{"formula": "tetragonal CdMg2N2", "sg": "#139", "case": "(110) surface plane, 4.4 Å film", "xc": "DFT-PBEsol", "electron affinity [eV]": 3.67}
{"formula": "V5Mo", "sg": "C2/m", "case": "(110) surface, 11.0 Å film", "xc": "DFT-r2SCAN", "calculated band gap [eV]": 0.00}
{"formula": "MnAl", "sg": "Pm-3m", "xc": "optB88-vdW", "density of states within about 0.4 eV of the Fermi level [states/eV per atom]": 1.156, "spin polarisation near the Fermi level [%]": -59.69, "largest spin moment on one atom [μB]": 1.965, "expt.": "MnAl (τ, P4/mmm): ordered moment = 1.94 μB (for Mn)"}
{"formula": "monoclinic In2ZnAg4", "sg": "#12", "case": "(001) surface plane, 14.6 Å film", "xc": "SG4", "surface energy [J/m2]": 0.71}
{"formula": "ordered Zr0.5Ti0.5SeTe", "case": "Br replacing Te (site 4 of 4) in a sheet, 1 in 12", "xc": "DFT-PBEsol", "substitution energy [eV]": -1.18}
{"formula": "cubic PtPS", "sg": "#198", "case": "(001) surface plane, 8.7 Å film", "xc": "MS-B86bl", "remark": "doubtful: it includes the strain energy of another functional's geometry", "surface energy [J/m2]": 0.17}
{"formula": "TiWO3", "sg": "C2/m", "case": "(100) surface, 10.4 Å film", "xc": "DFT-r2SCAN", "surface energy [J/m2]": 1.35}
{"formula": "PdNiP", "sg": "P4/nmm", "case": "(100) surface, 14.3 Å film", "xc": "DFT-PBEsol", "work function [eV]": 5.15}
{"formula": "tetragonal Ir2V", "sg": "#141", "xc": "DFT-PBEsol", "energy of formation [eV/atom]": -0.48}
{"formula": "orthorhombic Ti2LaSrO6", "sg": "#31", "case": "N replacing O (site 3 of 4), 1 in 24", "xc": "SCAN+rVV10", "remark": "doubtful: it includes the strain energy of another functional's geometry", "substitution energy [eV]": 2.85}
{"formula": "cubic Co8N", "sg": "#225", "xc": "DFT-r2SCAN", "remark": "doubtful: it includes the strain energy of another functional's geometry", "energy of formation [eV/atom]": 0.06}
{"formula": "rhombohedral TcKCl6", "sg": "#166", "xc": "PET-MAD-S 1.6 (machine-learned potential)", "volume [Å³/atom]": 25.9}
{"formula": "monoclinic CoSc5", "sg": "#12", "case": "(100) surface plane, 15.2 Å film", "xc": "DFT-r2SCAN", "work function [eV]": 3.18}
{"formula": "InLiI4O12", "case": "Ge replacing I (site 2 of 2) in a sheet, 1 in 8", "xc": "r2SCAN+D3(BJ)-ATM", "remark": "doubtful", "ionization energy [eV]": 7.32}
{"formula": "tetragonal Ag2SiAs2", "sg": "#122", "case": "(110) surface plane, 9.6 Å film", "xc": "DFT-HSE06", "surface energy [J/m2]": 0.44}
{"formula": "monoclinic Sr2SbSnP", "sg": "#11", "xc": "DFT-PBEsol", "remark": "without LO-TO splitting", "top optical phonon [cm-1]": 288}
{"formula": "monoclinic ordered Hf0.625Zr0.375N", "sg": "#10", "case": "C replacing N (site 1 of 4), 12.5% C", "xc": "LAK", "density of states within about 0.4 eV of the Fermi level [states/eV per atom]": 0.262}
{"formula": "monoclinic Zn2CaRb2S4", "sg": "#12", "xc": "PET-OMat-S (machine-learned potential)", "lowest optical phonon at the zone centre (negative if imaginary) [cm⁻¹]": 50.69}
{"formula": "monoclinic ZnCdMgO3", "sg": "#12", "xc": "DFT-HSE06", "calculated widest gap near the Fermi level [eV]": 2.249, "calculated gap between filled and empty levels [eV]": 2.249}
{"formula": "2H-CdI2", "sg": "P-3m1", "case": "sheet, 4 layers", "xc": "PBE0@PBE", "calculated smallest direct gap [eV]": 4.147, "expt.": "CdI2 (P63mc): smallest direct gap = 3.8 eV (at an unstated temperature, by optical reflectivity, on a single crystal)"}
{"formula": "monoclinic Al3Zn", "sg": "#12", "case": "(010) surface plane, 5.6 Å film", "xc": "DFT-PBEsol", "mean distance to the nearest neighbour [Å]": 2.677, "distance between the film's outermost nuclei [Å]": 4.224, "shortest distance between two atoms [Å]": 2.590}
{"formula": "Ca2PdAu", "sg": "Fm-3m", "case": "(110) surface, 5.0 Å film", "xc": "DFT-PBEsol", "surface energy [J/m2]": 0.69}
{"formula": "monoclinic Sn2Au4La3", "sg": "#12", "case": "(010) surface plane, 4.7 Å film", "xc": "DFT-HSE06", "work function [eV]": 4.00}
{"formula": "monoclinic ordered Hg0.75Zn0.25S", "sg": "#8", "xc": "DFT-r2SCAN", "volume [Å³/atom]": 24.2}